cubic perovskite barium zirconium sulfide / r2SCAN+rVV10 / shear modulus 44.1 GPa / Young's modulus (Y) 112 GPa / ν 0.27 / calculated density 4.28 g cm⁻³ / hydrostatic bulk modulus 80.3 GPa / universal elastic anisotropy index 0.42; vs experimental value: BaZrS3 (Pnma): Young's modulus = 84.2 GPa (single crystal, nanoindentation)
YOsH5 (space group Cmcm) / DFT-r2SCAN / shear modulus 52.0 GPa / Young's modulus (Y) 131 GPa / ν 0.26 / calculated density 7.75 g cm⁻³ / hydrostatic bulk modulus 91.9 GPa / universal elastic anisotropy index 0.57
Al$_{3}$Au$_{8}$Ca$_{3}$ (space group C2/m, No. 12) / DFT-r2SCAN / shear modulus 26.6 GPa / Young's modulus (Y) 71.7 GPa / ν 0.35 / calculated density 10.5 g cm⁻³ / hydrostatic bulk modulus 71.6 GPa / universal elastic anisotropy index 1.0
Pd4Cu3Zn (space group I4/mmm) / DFT-r2SCAN / shear modulus 57.8 GPa / Young's modulus (Y) 156 GPa / ν 0.35 / calculated density 10.6 g cm⁻³ / hydrostatic bulk modulus 171 GPa / universal elastic anisotropy index 2.8; vs experimental value: Pd4Cu3Zn (bortnikovite, tetragonal, P4/mmm): density = 11.16 g/cm³ (calculated from X-ray cell, natural mineral)
Zr$_{6}$ON (space group R$\bar{3}$, No. 148) / DFT-r2SCAN / shear modulus 66.8 GPa / Young's modulus (Y) 173 GPa / ν 0.29 / calculated density 6.61 g cm⁻³ / hydrostatic bulk modulus 139 GPa / universal elastic anisotropy index 0.35
Sc2NS (space group P63/mmc) / DFT-r2SCAN / shear modulus 109 GPa / Young's modulus (Y) 262 GPa / ν 0.21 / calculated density 3.93 g cm⁻³ / hydrostatic bulk modulus 149 GPa / universal elastic anisotropy index 0.02
Zr$_{5}$CS$_{5}$ (space group C2/m, No. 12) / DFT-r2SCAN / shear modulus 69.2 GPa / Young's modulus (Y) 170 GPa / ν 0.23 / calculated density 5.16 g cm⁻³ / hydrostatic bulk modulus 105 GPa / universal elastic anisotropy index 0.84
Fe$_{3}$La (space group R$\bar{3}$m, No. 166) / DFT-r2SCAN / shear modulus 34.5 GPa / Young's modulus (Y) 90.9 GPa / ν 0.32 / calculated density 7.54 g cm⁻³ / hydrostatic bulk modulus 81.8 GPa / universal elastic anisotropy index 0.42
AuMgY (space group P$\bar{6}$2m, No. 189) / DFT-r2SCAN / shear modulus 25.2 GPa / Young's modulus (Y) 68.1 GPa / ν 0.35 / calculated density 7.58 g cm⁻³ / hydrostatic bulk modulus 76.5 GPa / universal elastic anisotropy index 1.3
niobium disulfide (space group R$\bar{3}$m, No. 166) / r2SCAN+rVV10 / shear modulus 23.8 GPa / Young's modulus (Y) 61.0 GPa / ν 0.28 / calculated density 4.35 g cm⁻³ / hydrostatic bulk modulus 38.6 GPa / universal elastic anisotropy index 8.4; vs experimental value: NbS2 (phase not stated): bulk modulus = 57 GPa; NbS2 (rhombohedral, R3m): density = 4.4 g/cm³ (298 K)
Y$_{5}$Te$_{5}$S$_{2}$ (space group C2/m, No. 12) / r2SCAN+rVV10 / shear modulus 30.1 GPa / Young's modulus (Y) 77.9 GPa / ν 0.29 / calculated density 5.50 g cm⁻³ / hydrostatic bulk modulus 63.2 GPa / universal elastic anisotropy index 0.53
IrSnSe$_{4}$ (space group C2/m, No. 12) / r2SCAN+rVV10 / shear modulus 20.3 GPa / Young's modulus (Y) 53.4 GPa / ν 0.32 / calculated density 7.48 g cm⁻³ / hydrostatic bulk modulus 43.5 GPa / universal elastic anisotropy index 4.8
IrMgBaO$_{6}$ (space group P312, No. 149) / DFT-r2SCAN / shear modulus 28.2 GPa / Young's modulus (Y) 74.9 GPa / ν 0.33 / calculated density 5.55 g cm⁻³ / hydrostatic bulk modulus 68.1 GPa / universal elastic anisotropy index 1.5
Sc$_{3}$La$_{5}$ (space group Cmmm, No. 65) / DFT-r2SCAN / shear modulus 17.5 GPa / Young's modulus (Y) 44.5 GPa / ν 0.27 / calculated density 5.36 g cm⁻³ / hydrostatic bulk modulus 31.8 GPa / universal elastic anisotropy index 2.4
NiBi2 (space group C2/m) / DFT-r2SCAN / shear modulus 18.8 GPa / Young's modulus (Y) 49.4 GPa / ν 0.31 / calculated density 10.9 g cm⁻³ / hydrostatic bulk modulus 41.4 GPa / universal elastic anisotropy index 1.2
pyrite-type nickel fluoride / r2SCAN+U / shear modulus 62.0 GPa / Young's modulus (Y) 162 GPa / ν 0.31 / calculated density 5.28 g cm⁻³ / hydrostatic bulk modulus 140 GPa / universal elastic anisotropy index 0.05; vs experimental value: NiF2 (P42/mnm): shear modulus = 45.9 GPa, density = 4.72 g/cm³ (pycnometry in benzene), bulk modulus = 120.7 GPa (adiabatic); NiF2 (rutile, P42/mnm): Poisson's ratio = 0.331 (300 K, Hill average from single-crystal elastic constants, ultrasonic pulse)